DFT results

| formula | symmetry | case | functional | V/N [A^3/atom] | expt. |
|---|---|---|---|---|---|
| orthorhombic Al2 Ga1 N3 | #44 | at 9 GPa | PET-MAD-S 1.6 (machine-learned potential) | 10.3 | - |
| rhombohedral Al5 As2 N2 Sb1 | #160 | - | HSE06 | 18.3 | - |
| hcp Ir | - | - | r²SCAN | 14.4 | Ir (Fm-3m): volume = 14.15 Å³/atom (diffraction) |
| ZnY2 | P4/mmm | - | r²SCAN | 26.4 | - |
| AlBN2 | P-4m2 | at 10 GPa | r²SCAN-L | 7.8 | - |
| CdZn2S2Se | Imm2 | - | HSE06 | 22.7 | - |
| trigonal Hf1 Se3 Te3 Zr2 | #156 | - | rev-vdW-DF2 | 27.9 | - |
| Hg4SSe3 | Cm | - | Stillinger-Weber (force field) | 27.3 | - |
| monoclinic Pb1 S1 Se1 Sn1 | #10 | -1.5% axial strain in the [100] direction | r²SCAN+rVV10 | 26.4 | - |
| cubic Ag3 P1 Se4 | #215 | - | BLYP | 28.1 | - |
| RbKI2O6 | Pm | - | optB86b-vdW | 17.6 | - |
| In3AlPAs3 | R3m | +3% uniaxial strain along [1-100] | HISS | 26.2 | - |